Computed values

When layered hexagonal MgMoN$_{2}$ ((10$\bar{1}$0) biaxial strain, ε = -3%) is calculated with DSH, the calculated smallest direct gap is 2.161 eV. When dihafnium nitride (Hf$_{2}$N) (#164) is calculated with r2SCAN+SOC, the energy of formation is -1.37 eV per atom. We ran r2SCAN0 on Ba$_{2}$SeTe (#123) and found that its calculated band gap is 3.38 eV. When Rb$_{2}$LaAgI$_{6}$ (#164) (cell parameters taken from Cs$_{2}$LaAgI$_{6}$) is calculated with DFT-HSE06, the calculated smallest direct gap is 3.634 eV. We ran PET-OMat-S (machine-learned potential) on RbAg$_{2}$AuS$_{2}$ (#12) and found that its shear modulus (Hill average) is 5.01 GPa, its Young's modulus (Hill average) is 12.89 GPa, its Poisson's ratio (Hill average) is 0.288, its longitudinal speed of sound in a polycrystal is 1.826 km/s, its transverse speed of sound in a polycrystal is 0.997 km/s and its elastic Debye temperature is 105.5 K. When Cd$_{2}$Hg$_{4}$STe$_{5}$ (#156) (uniaxial [1$\bar{1}$00] strain of +1.5%, laterally clamped) is calculated with SOGGA (remark: without LO-TO splitting), the top optical phonon is 260 cm⁻¹. We ran DFT-r2SCAN on full-Heusler HfNi$_{2}$Sn (#225) and found that its density is 11.40 g/cm³, its mean distance to the nearest neighbour is 2.696 Å, its lattice constant a is 6.227 Å and its mean distance from the Hf site to its 8 nearest neighbours is 2.696 Å. Experiment gives HfNi2Sn (Fm-3m) a density of 11.35 g/cm³ (AlCu2Mn type, powder, X-ray density) and a = 6.237 Å (AlCu2Mn type, powder). When BaZnCO3F2 (P63/m) is calculated with DFT-r2SCAN (remark: without LO-TO splitting), the top optical phonon is 1460 cm⁻¹. We ran PET-OMat-S (machine-learned potential) on TaRuAs (F-43m) (-1.5% biaxial strain in the (111) plane) and found that its energy relative to the unstrained cell is 6.005 meV/atom and its mean in-plane stress, positive in tension is -3.755 GPa. When K$_{2}$HgSe (#225) is calculated with GW (G0W0 from HSE06), the calculated smallest direct gap is 2.740 eV. We ran DFT-HSE06 on HfTi2SnC4 (P3m1) (remark: doubtful) and found that its mean electron mass is 0.89 electron masses. When copper (Cu) (strained +1.8% in shear between [001] and [110]) is calculated with rSCAN, the density of states within about 0.2 eV of the Fermi level is 0.283 states/eV per atom, the mean Fermi velocity is 11.54 10⁵ m/s, the energy relative to the unstrained cell is 0.944 meV/atom and the shear stress is 1.562 GPa. We ran DFT-r2SCAN on BeCd$_{2}$ZnS$_{4}$ (#160) (uniaxial strain ε = -1.2% along [11$\bar{2}$0]) and found that its calculated smallest direct gap is 1.968 eV. When MgCdSn$_{2}$P$_{4}$ (#82) is calculated with DFT-PBEsol, the hole mass (harmonic mean over directions) is 0.203 m_e, the shear modulus (Hill average) is 27.77 GPa, the Young's modulus (Hill average) is 72.61 GPa, the elastic constant C11 is 86.94 GPa and the elastic constant C12 is 50.74 GPa. When Mg$_{3}$CdSe$_{4}$ (#166) is calculated with DFT-r2SCAN, the lowest optical phonon at the zone centre (negative if imaginary) is 63.07 cm⁻¹, the mean electronic relative permittivity is 6.526, the mean lattice thermal conductivity at 300 K is 2.196 W/(m K), the lattice thermal conductivity across the c axis at 300 K is 2.302 W/(m K), the lattice thermal conductivity along the c axis at 300 K is 1.984 W/(m K) and the mean lattice thermal conductivity at 300 K with a single isotope of each element is 2.224 W/(m K). We ran N12 on tetragonal silver gallium disulfide (uniaxial [001] strain of +1.5%, laterally clamped) and found that its calculated smallest direct gap is 1.393 eV. Measurements on unstrained AgGaS2 (I-42d) find a band gap of 2.7 eV (77 K, photoluminescence excitation). We ran DFT-PBEsol on Zr6PtZn (Pm-3) and found that its Poisson's ratio (Hill average) is 0.356, its longitudinal speed of sound in a polycrystal is 4.514 km/s, its transverse speed of sound in a polycrystal is 2.135 km/s and its elastic Debye temperature is 264.8 K. When La$_{2}$Ni$_{3}$Ge (#187) is calculated with DFT-HSE06, the volume is 20.1 Å³ per atom. When AuAlSe$_{2}$ (#122) (cell parameters taken from AgAlSe$_{2}$) is calculated with TASK, the calculated smallest direct gap is 1.245 eV. We ran DFT-HSE06 on Zr$_{4}$PtAg (#123) and found that its lowest optical phonon at the zone centre (negative if imaginary) is 77.68 cm⁻¹. We ran PET-OMAD-S+D3(BJ) (machine-learned potential) on InAsS4 (I-4) (remark: doubtful: it relaxed to a cell whose proportions differ from the given one's by over 8%) and found that its lowest optical phonon at the zone centre (negative if imaginary) is 76.06 cm⁻¹. We ran PBEsol on HSE06 bands + spin-orbit coupling on GaAlN$_{2}$ (#115) ((001) biaxial strain, ε = +1.6%) (remark: doubtful) and found that its hole mobility at 300 K (mean over directions) is 50.47 cm²/(V s) and its hole mobility at 300 K (in the strained plane, on average) is 50.04 cm²/(V s). When Al0.5Ga0.5N (alloy, wurtzite, P63mc) is measured, the hole mobility is 2.7 cm²/(V s) (film, 2.2e+17 carriers per cm³, p-type, Mg-doped, on AlN/sapphire template). We ran DFT-r2SCAN on Ti4HfC4 (I4/m) and found that its volume is 11.8 Å³ per atom. We ran DFT-HSE06 on CrMoNi$_{8}$ (#83) and found that its energy of formation is 0.28 eV per atom.